Zr6RuRhCu in I4cm | r2SCAN meta-GGA | net moment: 0.00 μB/atom
L12 Pt₃Co | DFT (PBE) | largest atomic moment: 2.12 μB | magnetisation: 0.00 T | size of the spin polarisation at Fermi level: 0.0 % | lead of parallel spins over the best other order: -3 meV per magnetic atom; vs experimental value: ordered moment 1.64 μB (Cu3Au type, for Co, atomically ordered), saturation magnetisation 0.377 T
EuPb₂SbO₆ in R3̄ | the Hubbard-I limit (on PBEsol, with multiplets scaled to measurement) | charge-transfer energy from the filled bands to the 4f shell: 2.8 eV | valence of the lanthanide in the Hubbard-I limit: 3
SnAgLi₂ in Fm3̄m | the RPA on formation and cohesion (on r²SCAN's orbitals) | cohesive energy by the RPA: 2.51 eV per atom